[r²SCAN] Fe12GaGe3 [Imm2], spins alternating (010) planes: density of states within about 0.4 eV of the Fermi level = 0.780 states/eV per atom, spin polarisation near the Fermi level = 0.97 %, largest spin moment on one atom = 2.345 μB
[PET-OMat-S (machine-learned potential)] Na2AgTlF6 [#146]: volume = 16.0 Å³ per atom
[r²SCAN] NbMnPd6 [#123]: volume = 15.1 Å³ per atom
[MACE-MPA-0 (machine-learned potential)] Co2N [#60]: volume = 8.9 Å³ per atom [experimental value: Co2N (Pnnm): volume 9.52 Å³/atom (diffraction)]
[TPSS] ZrTaNb [#156], -3.6% (0001) biaxial strain: reflectance at 589 nm = 58.48 %, refractive index at 589 nm = 2.412, extinction coefficient at 589 nm = 3.405, refractive index at 193 nm = 0.961, extinction coefficient at 193 nm = 2.834
[PET-OMat-S (machine-learned potential)] Zr3Co2Sn3 [#189] (remark: without LO-TO splitting): highest zone-center phonon frequency = 197 cm⁻¹
[SevenNet-0+D3(BJ) (machine-learned potential)] C5H4N2O3S2 [#2]: volume = 10.9 Å³ per atom [experimental value: volume 11.38 Å³/atom (293 K, diffraction)]
[PBEsol] Ba2TiSnO6 [#123]: formation energy = -2.76 eV per atom